PET-OMat-S (machine-learned potential) predicts that Mn2ZnS3 (Immm) (remark: not the ground state) has a volume of 17 Å³/atom.
PBEsol gives AlGaInO6Sc (R3) a volume of 10 Å³/atom.
r2SCAN gives ilmenite-type cadmium titanate a volume of 12 Å³/atom. Experimentally, it has a volume of 11.85 Å³/atom (diffraction).
r2SCAN predicts that MgCdCu4 (I-4m2) has a volume of 14 Å³/atom.
r2SCAN gives chalcopyrite cadmium germanium arsenide a volume of 25 Å³/atom.
PET-MAD-S 1.6 (machine-learned potential) predicts that MgN8Si4Zn3 (P1) has a volume of 10 Å³/atom.
LDA gives cadmium selenite (Pnma) a volume of 13 Å³/atom. As measured, it has a volume of 13.43 Å³/atom (298 K, diffraction).
PBE predicts that Cd3Se2Te (Cmc21) has a volume of 32 Å³/atom.